Computed values

Within r²SCAN, NiZrF$_{6}$ (R$\bar{3}$) is found to have a computed widest gap near the Fermi level of 3.341 eV.

LiAlMo2O8 (P-1) was studied in PBEsol+U, where its computed widest gap near the Fermi level equals 3.751 eV and its computed gap between filled and empty levels equals 3.751 eV.

Sn substituting for Ga in a sheet of RhGaSe3 (1 in 4) was studied in EV93, where its computed widest gap near the Fermi level equals 0.396 eV and its computed gap between filled and empty levels equals 0.000 eV.

The neutral point defect H$_\text{i}$ in AlNbO$_{4}$ (aluminum orthoniobate) (C2/c) (supercell size: 24 atoms) was studied in GGA-PBEsol, where its computed widest gap near the Fermi level equals 2.679 eV and its computed gap between filled and empty levels equals 0.000 eV.

Ir substituting for Nb in wolframite-type ScNbO4 (P2/c) (1 in 4) was studied in HISS (remark: doubtful), where its computed widest gap near the Fermi level equals 2.330 eV. In the lab, undoped ScNbO4 (monoclinic wolframite-type, P2/c) shows a band gap of 4.8 eV (powder, UV-vis diffuse reflectance).

Within PBEsol+D3(BJ), the point defect Sb$_\text{S}$ in BaAg$_{2}$SiSTe$_{3}$ (P1) (1 in every 4 substituted) is found to have a computed widest gap near the Fermi level of 0.260 eV and a computed gap between filled and empty levels of 0.000 eV.

Sb substituting for Te in Ba2Ag2SeTeF2 (P4mm) (1 in 4) was studied in HSE, where its computed widest gap near the Fermi level equals 1.462 eV, its computed gap between filled and empty levels equals 0.000 eV and its largest spin moment on one atom equals 0.349 μB.

The point defect Te$_\text{Ga}$ (site 1 of 2) in hexagonal digallium trisulfide (1 in every 12 substituted) was studied in HSE, where its computed widest gap near the Fermi level equals 0.952 eV and its computed gap between filled and empty levels equals 0.000 eV. When undoped Ga2S3 (Cc) is measured, the band gap is 2.8 eV.

The point defect Bi$_\text{Sc}$ in SrSc$_{2}$O$_{4}$ (strontium scandate) (Cmcm) (1 in every 12 substituted) was studied in AM05, where its computed widest gap near the Fermi level equals 2.089 eV and its computed gap between filled and empty levels equals 2.089 eV.

The point defect P$_\text{N}$ (site 1 of 4) in Ba$_{2}$TaN$_{3}$ (C2/c) (1 in every 12 substituted) was studied in HSE, where its computed widest gap near the Fermi level equals 2.474 eV and its computed gap between filled and empty levels equals 2.474 eV.

Within GGA-PBEsol, Sb substituting for Te (site 5 of 6) in MgCd4ZnTe6 (P3m1) (4.17% Sb) (remark: doubtful: the moment doesn't fit the electron count, so bands are partly filled on this k-mesh) is found to have a computed widest gap near the Fermi level of 0.524 eV and a computed gap between filled and empty levels of 0.000 eV.

Within r²SCAN, RbYIn$_{2}$Cl$_{6}$ (R3) is found to have a computed widest gap near the Fermi level of 4.021 eV and a computed gap between filled and empty levels of 4.021 eV.

Within LDA, a sheet of AuPS2 is found to have a computed widest gap near the Fermi level of 0.608 eV and a computed gap between filled and empty levels of 0.608 eV.

The point defect O$_\text{N}$ (next to 3 In, 1 Sc and 2 Y) in YScInN$_{3}$ (P2/m) (1 in every 12 substituted) was studied in r²SCAN+D3(BJ)-ATM, where its computed widest gap near the Fermi level equals 1.529 eV and its computed gap between filled and empty levels equals 0.000 eV.

The neutral point defect Nb$_\text{i}$ in Ba$_{3}$MgTaNbO$_{9}$ (P3m1) (supercell size: 30 atoms) was studied in HSE, where its computed widest gap near the Fermi level equals 2.129 eV, its computed gap between filled and empty levels equals 1.146 eV, its net spin moment of the cell equals 3 μB and its largest spin moment on one atom equals 1.353 μB.

Within GGA-PBEsol, the point defect C$_\text{O}$ (4-fold site) in HP-clinoenstatite magnesium metasilicate (x_C = 4.17%) (remark: doubtful) is found to have a computed widest gap near the Fermi level of 1.685 eV. As measured, undoped MgSiO3 (enstatite, Pbca) has a band gap of 8.8 eV (300 K, normal-incidence specular reflectance).

Within DD-RSH-CAM, the point defect Se$_\text{S}$ (site 1 of 3) in Ba$_{2}$CdS$_{3}$ (Pnma) (1 in every 24 substituted) is found to have a computed widest gap near the Fermi level of 3.743 eV and a computed gap between filled and empty levels of 3.743 eV.

The point defect Ge$_\text{P}$ (6-fold site) in RbKAuP (Amm2) (1 in every 8 substituted) was studied in LDA (remark: doubtful: the moment doesn't fit the electron count, so bands are partly filled on this k-mesh), where its computed widest gap near the Fermi level equals 0.450 eV and its computed gap between filled and empty levels equals 0.000 eV.

Within DD-RSH-CAM, TeO$_{3}$ (tellurium(VI) oxide) (P6$_{3}$22) is found to have a computed widest gap near the Fermi level of 2.964 eV and a computed gap between filled and empty levels of 2.964 eV. As measured, TeO3 (R-3c) has a band gap of 3.1 eV (reanalysis of a published diffuse reflectance spectrum).

Within r²SCAN, the point defect Zn$_\text{Li}$ in LiSbF$_{6}$ (lithium antimony hexafluoride) (R$\bar{3}$) (1 in every 4 substituted) is found to have a computed widest gap near the Fermi level of 4.973 eV and a computed gap between filled and empty levels of 0.000 eV.

Within HSE, Al substituting for Ge in Na2GeHfSe4 (P2/m) (1 in 4) is found to have a computed widest gap near the Fermi level of 1.157 eV and a computed gap between filled and empty levels of 0.000 eV.

Within r²SCANh, the neutral point defect v$_\text{Cl}$ in CsInVCl$_{6}$ (P312) (supercell size: 27 atoms) (remark: not the ground state) is found to have a computed widest gap near the Fermi level of 1.606 eV, a computed gap between filled and empty levels of 0.684 eV, a net spin moment of the cell of 8 μB and a largest spin moment on one atom of 2.478 μB.

The neutral point defect V$_\text{S}$ in Rb$_{2}$CuTaS$_{4}$ (Fddd) (supercell size: 32 atoms) was studied in r²SCAN, where its computed widest gap near the Fermi level equals 2.072 eV and its computed gap between filled and empty levels equals 2.072 eV.

LiCaMgSiN$_{3}$ (C2/m) was studied in HSE, where its computed widest gap near the Fermi level equals 4.206 eV and its computed gap between filled and empty levels equals 4.206 eV. Experiment gives LiCaMgSiN3 (C2/m) a band gap of 4.6 eV (powder, doped, UV/vis reflectance edge).

Within DD-r²SCANH, the neutral point defect Li$_\text{i}$ in PbCd$_{5}$S$_{3}$Se$_{3}$ (Cm) (supercell size: 36 atoms) (remark: doubtful: the k-mesh, or the interpolation on it, may be too coarse) is found to have a computed widest gap near the Fermi level of 1.522 eV, a net spin moment of the cell of 1 μB and a largest spin moment on one atom of 0.036 μB.

A neutral O vacancy in ZnBi2O6 (P-31m) (27-atom cell) was studied in GW (G₀W₀@HSE06), where its computed widest gap near the Fermi level equals 1.582 eV and its computed gap between filled and empty levels equals 1.582 eV. In the lab, undoped ZnBi2O6 (P42/mnm) shows an optical gap of 1.7 eV (diffuse reflectance).

Within r²SCANh, the point defect Cu$_\text{Cd}$ (site 1 of 2) in BeCd$_{3}$Te$_{4}$ (I$\bar{4}$2m) (1 in every 15 substituted) is found to have a computed widest gap near the Fermi level of 1.698 eV, a net spin moment of the cell of 1 μB and a largest spin moment on one atom of 0.238 μB.

Within HSE, Ga2Al3AsSb4 (P1) is found to have a computed widest gap near the Fermi level of 1.109 eV and a computed gap between filled and empty levels of 1.109 eV.

The point defect Nb$_\text{Al}$ in AlSb (aluminium antimonide) (1 in every 16 substituted) was studied in r²SCAN+SOC, where its computed widest gap near the Fermi level equals 1.144 eV and its computed gap between filled and empty levels equals 1.144 eV. Measurements on undoped AlSb (F-43m) find a band gap of 1.6 eV (300 K).

Within HSE, the point defect Zn$_\text{Ga}$ in Cu$_{2}$InGaTe$_{4}$ (I$\bar{4}$2m) (1 in every 4 substituted) is found to have a computed widest gap near the Fermi level of 0.774 eV and a computed gap between filled and empty levels of 0.000 eV. In experiments on Cu2InGaTe4 (alloy, I-42d), the band gap is 1.27 eV (film, optical absorption).

Within HSE, the neutral point defect V$_\text{S}$ in GaS (gallium monosulfide) (Pnnm) (supercell size: 64 atoms) is found to have a computed widest gap near the Fermi level of 1.999 eV and a computed gap between filled and empty levels of 1.999 eV. As measured, undoped GaS (β) has a band gap of 2.5 eV (indirect).

The point defect As$_\text{Si}$ in orthorhombic magnesium silicon nitride (1 in every 8 substituted) was studied in M06-SX, where its computed widest gap near the Fermi level equals 2.849 eV, its computed gap between filled and empty levels equals 1.663 eV, its net spin moment of the cell equals 1 μB and its largest spin moment on one atom equals 0.274 μB. When undoped MgSiN2 (wurtzite-type superstructure, orthorhombic, Pna21) is measured, the band gap is 5.6 eV (powder, X-ray absorption and emission spectroscopy).